Simulation summary

1. MoS2 doped with phosphorus (10^19.3 cm⁻³) and oxygen (10^16.6 cm⁻³) and annealed at 600 °C following growth at 1100 °C in 10^−4 bar of hydrogen with anion share 0.55: r²SCAN (remark: hydrogen from H2 or its compound with the anion, whichever gives it the lower chemical potential) base-10 logarithm of the hole concentration per cm³ 18.68, acceptor depth 0.109 eV, supersaturation Δμ -0.0414 eV
2. lithium cesium molybdate (space group I-4): r2SCAN mean atomic volume 20.4 A^3/atom
3. KVTeO6 (space group Ima2): r²SCAN+U density ρ 3.99 g cm⁻³, E_compound − E_competing phases -21 meV per atom
4. TlNiY (space group P-62m): r2SCAN density ρ 9.57 g cm⁻³, E_compound − E_competing phases 30 meV per atom, E_coh 3.99 eV per atom, density of states at the Fermi level 0.91 per eV per atom
5. TlTh2C2Te2 (space group C2/m): r2SCAN density ρ 8.49 g cm⁻³, E_compound − E_competing phases 25 meV per atom, E_coh 5.65 eV per atom, density of states at the Fermi level 0.22 per eV per atom
6. H in Pd with 1000 ppm vacancies at 130 °C: PBE with harmonic transition-state theory and trapping log10 of the permeability P in mol m^-1 s^-1 Pa^-0.5 -7.884
7. rock-salt sodium fluoride, (100) slab: r2SCAN E_surf 0.36 J/m2
8. BaZrTeO6 (space group P312): r2SCAN formation energy per atom -2.53 eV per atom
9. BaBiO2Cl (space group Cmcm): HSE06 calculated smallest direct band-gap energy E_g,dir 4.36 eV; vs expt.: band gap = 3.71 eV (powder, UV-vis diffuse reflectance)
10. CsBrF (space group I4/mmm): r2SCAN r2SCAN high-frequency relative permittivity 2.76
11. TlGaCl4 (space group I-42m): r²SCAN+rVV10 formation energy per atom -1.40 eV per atom
12. tantalum-doped WS2 with a dopant concentration of 10^20.5 cm⁻³, annealed at 775 °C after growth at 850 °C, an anion share of 0.6 and a hydrogen partial pressure of 10^−3 bar: r²SCAN (remark: hydrogen from H2 or its compound with the anion, whichever gives it the lower chemical potential) base-10 logarithm of the hole concentration per cm³ 20.50, log10 concentration at the solubility limit (at./cm³) 20.65, supersaturation Δμ -0.0970 eV